Simulation summary

crystal, symmetry, case, method, volume [Å3/atom], expt.
Ti2BeB4, Immm, -, r²SCAN, 9.2, -
FeBa3O5, "Pnma, no. 62", -, r²SCAN+U, 18.0, -
Ba2NiTcO6, Fm-3m, -, r²SCAN+U, 13.0, -
CsAsF6, "R-3, no. 148", -, r²SCAN+rVV10, 16.1, -
ReCoO4Br, "P63mc, no. 186", -, r²SCAN, 21.2, -
MnO, "P42/mnm, no. 136", -, r²SCAN+U, 13.9, MnO (Fm-3m): volume 11.02 Å³/atom (diffraction)
MnKBr3, "Pnma, no. 62", -, r²SCAN+U+rVV10, 28.6, -
RbSCN, "Cm, no. 8", -, r²SCAN, 27.9, -
Tl2SbF5, "Cmcm, no. 63", -, PBE, 21.7, -
LiMn2ReO6, R3, -, r²SCAN, 10.4, -
Fe3MnN4, "I-42m, no. 121", -, r²SCAN, 10.9, -
TiSiO4, "Imm2, no. 44", -, HSE06, 22.6, -
Fe3Zn2Ge, P6/mmm, -, r²SCAN, 14.9, -
MoTiH4, "R-3m, no. 166", -, r²SCAN, 7.1, -
CrScP, "P4/nmm, no. 129", -, r²SCAN, 15.6, -
KIO3, R3c, -, r²SCAN, 17.8, KIO3 (P1): volume 17.78 Å³/atom (diffraction)
NaLiGeS3, P21, -, r²SCAN+rVV10, 22.2, -
Tl2SiP2, Ibam, -, r²SCAN, 25.6, -
Fe2CsF7, "Cmcm, no. 63", -, r²SCAN+U, 16.4, -
vacancy-ordered double perovskite ZrCs2Br6, -, -, r²SCAN+rVV10, 34.9, -
In2BeS4, "Pc, no. 7", spin-paired calculation, r²SCAN, 22.5, -
FeTlBr3, "Pnma, no. 62", -, r²SCAN+U+rVV10, 27.5, -
Ni3PbO6, "C2/m, no. 12", -, r²SCAN+rVV10, 12.1, -
AlRhRuSc6, "Immm, no. 71", -, r²SCAN, 20.7, -
Li2N3Cl, "Pmn21, no. 31", -, PBE, 18.3, -
AgTlO2, "R-3m, no. 166", -, r²SCAN+rVV10, 16.0, -
LuOBr, P4/nmm, -, r²SCAN+rVV10, 19.4, "volume 19.73 Å³/atom (293 K, diffraction)"
SnNH, "P213, no. 198", -, vdW-DF3-opt2, 13.7, -
Cs2LiMnCl6, C2/m, -, r²SCAN+U+rVV10, 26.5, -
TaLa3As5, "P63/m, no. 176", spin-paired calculation, r²SCAN, 23.6, -
VCuRb2S4, "Fddd, no. 70", -, PBE, 28.0, "volume 26.55 Å³/atom (293 K, diffraction)"
chalcopyrite InAgS2, "I-42d, no. 122", -, r²SCANh, 24.6, volume 24.16 Å³/atom (diffraction)